FeCo3PtNi3 in P-4m2
functional: DFT-PBEsol
volume: 11.1 Å³ per atom

Sr (strontium) in Im-3m
functional: DFT-PBE
volume: 53.8 Å³ per atom
experiment: Sr (Fm-3m): volume 56.32 Å³/atom (diffraction)

SnCd2Se2Te in P-3m1
functional: DFT-PBEsol
volume: 25.2 Å³ per atom

ordered Ge0.25Si0.75O2 in C2/m
functional: DFT-PBEsol
volume: 8.3 Å³ per atom

Ga4AlAs2P2Sb in Cm
functional: GFN1-xTB (tight binding)
volume: 23.7 Å³ per atom

FeSi-type RuSi in P213
functional: SevenNet-l3i5 (machine-learned potential)
volume: 13.4 Å³ per atom

RbC8 (rubidium graphite) in P6/mmm
functional: MACE-MPA-0 (machine-learned potential)
volume: 13.8 Å³ per atom

half-Heusler HfNiSi
functional: PET-OMat-S (machine-learned potential)
volume: 16.0 Å³ per atom